Calculated properties

crystal	space group	system	functional	remark	result	experiment
AlB2-type niobium diboride	-	-	SG4	-	mean density of states in a window of roughly ±0.2 eV centred on EF 0.339 states/eV per atom; average vF 8.294 10⁵ m/s	-
URh2Si2	P4/nmm	-	r2SCAN meta-GGA	-	mean density of states in a window of roughly ±0.2 eV centred on EF 0.878 states/eV per atom; near-EF spin polarization 51.11 %; largest local magnetic moment (spin contribution) 2.305 Bohr magnetons	URh2Si2 (I4/mmm): ordered moment = 1.96 μB (for U, at 4.2 K, by neutron diffraction, on a polycrystal)
cubic Sr2MnNbO6	No. 225	started as Fm-3m	GGA-PBEsol	-	mean density of states in a window of roughly ±0.2 eV centred on EF 0.207 states/eV per atom; near-EF spin polarization -92.42 %; largest local magnetic moment (spin contribution) 1.954 Bohr magnetons	-
tetragonal cerium fluorosulfide	No. 129	-	r2SCAN meta-GGA	doubtful: the average over energy may be far from the value at the Fermi level itself, and can even change the other way	mean density of states in a window of roughly ±0.2 eV centred on EF 1.564 states/eV per atom	-